tetragonal MnFeCo intermetallic (I4mm) by vdW-DF-cx (remark: doubtful) => calculated VBM–CBM gap 0.00 eV
rhombohedral lithium osmium oxide LiOsO3 (R-3c) by PET-MAD-S 1.6 (machine-learned potential) => volume per atom 9.7 Å³/atom
TaNbAs2 (Imm2), -1% biaxial strain in the (001) plane by GGA-PBEsol (remark: without LO-TO splitting) => highest optical phonon frequency at Γ 281 cm⁻¹
trigonal tantalum molybdenum chromium nitride TaMo2CrN4 (P3m1), under 3 GPa by r²SCAN (remark: doubtful) => density of states N(E) averaged over approximately E_F ± 0.2 eV 0.392 states/eV per atom
ZrPtSi2 (Pmc21), +2% uniaxial strain along [010], other dimensions held by GGA-PBEsol => density of states N(E) averaged over approximately E_F ± 0.2 eV 0.499 states/eV per atom, total energy per atom referenced to zero strain 6.008 meV/atom, uniaxial stress σ (positive in tension) 5.891 GPa
beta-Fe2PO5, -0.8% uniaxial deformation along [001] by r²SCAN => volume per atom 11.1 Å³/atom [measured: unstrained Fe2PO5 (I41/amd): volume = 11.08 Å³/atom (293 K, diffraction)]
rhombohedral AlCuAsCl (R3m), (0001) in-plane biaxial strain of -2.4% by vdW-DF-cx => m_e* 0.21 m₀
AuGa2 (P-3m1) by GGA-PBE => bulk modulus 65 GPa
RbKAs2F12 (P-1) by GGA-PBEsol => volume per atom 15.2 Å³/atom
orthorhombic zirconium titanium sulfide ZrTiS4 (Cmmm) by MACE-MPA-0 (machine-learned potential) => E_form -1.28 eV per atom
monoclinic cadmium manganese selenide CdMn5Se6 (C2/m) by GGA-PBE (remark: not the ground state) => volume per atom 20.3 Å³/atom
hexagonal SiO2 (P6_522), -0.75% uniaxial deformation along [0001] by BKS (force field) => total energy per atom referenced to zero strain 0.292 meV/atom, uniaxial stress σ (positive in tension) -0.632 GPa
InBi (P4/nmm), +2.4% uniaxial strain along [001] by PBEsol+SOC => density of states N(E) averaged over approximately E_F ± 0.2 eV 0.190 states/eV per atom, mean Fermi velocity ⟨v_F⟩ 4.838 10⁵ m/s
rhombohedral BiSbSe2Te (R3m), +2.4% biaxial strain parallel to (0001), zero out-of-plane strain by LDA (remark: without LO-TO splitting) => highest optical phonon frequency at Γ 171 cm⁻¹ [measured: unstrained BiSbSe2Te (R3m): highest zone-centre phonon = 186.6 cm⁻¹ (5 K, polarised Raman scattering)]
trigonal magnesium cobalt oxide MgCoO2 (P3m1) by GGA-PBEsol (remark: not the ground state) => ρ 4.149 g/cm^3, average nearest-neighbor distance 1.952 Å, a 3.234 Å, lattice constant c 5.092 Å, mean Co-site bond distance (CN = 4) 1.959 Å
trigonal VMoS3Se (P3m1) by PBE+D3(BJ) => E_form -0.92 eV per atom
tetragonal lead zirconium titanium oxide Pb2ZrTiO6 (P4mm) by GGA-PBEsol (remark: without LO-TO splitting) => highest optical phonon frequency at Γ 783 cm⁻¹
Hf3S4Se2, ultrathin sheet, ε_biax = +0.75% in plane by WC (remark: doubtful) => electron affinity χ 4.94 eV
monoclinic scandium aluminum nitride Sc3AlN4 (Pm) by r²SCAN => bulk modulus 168 GPa
rhombohedral Hf2VWMn4 intermetallic (R-3m), lattice fixed to that of Ti2VWMn4 by AM05 => calculated VBM–CBM gap 0.00 eV
rhombohedral Zn2SSe (R3m) by GGA-PBEsol => total energy with respect to the P3m1 structure -3.23 meV/atom
hexagonal cobalt silicide Co2Si (P6_3/mmc), under 4 GPa by GGA-PBEsol => volume per atom 10.2 Å³/atom [measured: Co2Si (Pnma) at ambient pressure: volume = 10.89 Å³/atom (diffraction)]
monoclinic ZrHfSiGe (Pm), +2% biaxial strain parallel to (001), zero out-of-plane strain by LAK => density of states N(E) averaged over approximately E_F ± 0.2 eV 0.301 states/eV per atom
tetragonal BiHfBaNaO6 (P4/nmm) by SevenNet-0 (machine-learned potential) => highest zone-center phonon frequency of the computed cell 753.7 cm⁻¹, relative energy E_rel (reference: F-43m ordering) -1.392 meV/atom